Simulation summary

compound; symmetry; system; theory; remark; result; lab value
D022 VNi3; I4/mmm; -; RPA@PBEsol; doubtful: it includes the strain energy of another functional's geometry; ΔEf -0.22 eV atom⁻¹; -
Ir7Al3; C2/m; -; r2SCAN; -; ΔEf -0.52 eV atom⁻¹; -
SbAlAs2; P3m1; -; LDA; -; mean atomic volume 27.1 Å^3/atom; -
ScIn3AlN5; Imm2; -; r2SCAN+SOC; -; ΔEf -0.69 eV atom⁻¹; -
CoNiSn2; P2_1/m; -; r2SCAN; -; "density 9.066 g/cm³; mean distance to the closest neighbouring atom 2.523 angstrom; lattice parameter a 5.202 angstrom; lattice parameter b 3.502 angstrom; c-axis length 7.142 angstrom; angle between the a and c axes of the conventional cell 91.41 deg"; -
SrHOBr; C2/m; -; r2SCAN; -; calculated band gap 5.03 eV; -
LiFeSn2O6; R3; spins parallel; PBEsol; -; highest spin magnetic moment among all atomic sites 3.950 Bohr magnetons; -
TaTi5Pt2; P-4m2; on the lattice of TaTi5Fe2; PBEsol; -; bulk modulus K 251 GPa; -
C2H6Mg; P2_1/c; on the lattice of C2H6Zn; r2SCAN+D3(BJ); -; CBM effective mass 0.53 m₀; -
In5AlGa2PAs7; Pm; -4.5% biaxial strain in the (100) plane; PBEsol; -; calculated band gap 0.00 eV; -
C5H4N2O3Se2; P-1; -; r2SCAN0; -; calculated band gap 4.01 eV; -
β-MoSi2; -; -1.5% uniaxial strain along [0001]; SOGGA11; -; "strain energy 3.049 meV/atom; uniaxial normal stress (compression negative) -4.781 GPa"; -
Nb3W2; C2/m; -; PBEsol; without LO-TO splitting; top zone-centre optical mode 261 1/cm; -
H8N2ClF; F-43m; at 7.5 GPa; HSE06; doubtful; directionally averaged hole effective mass (harmonic mean) 1.536 m₀; -
Ga4Al2PSb5; P3m1; +0.75% uniaxial strain along [1-100]; PBEsol; -; mean atomic volume 27.3 Å^3/atom; -
B27-TiB; -; -; r2SCAN; -; "lattice parameter a 6.104 angstrom; lattice parameter b 3.047 angstrom; c-axis length 4.556 angstrom; density 4.599 g/cm³; mean distance to the closest neighbouring atom 2.080 angstrom; minimum distance from Ti to its nearest neighbors 2.349 angstrom"; a = 6.14, b = 3.06, c = 4.57 Å (polycrystal, Debye-Scherrer X-ray powder diffraction, on the paper's own axes), density 4.5 g/cm³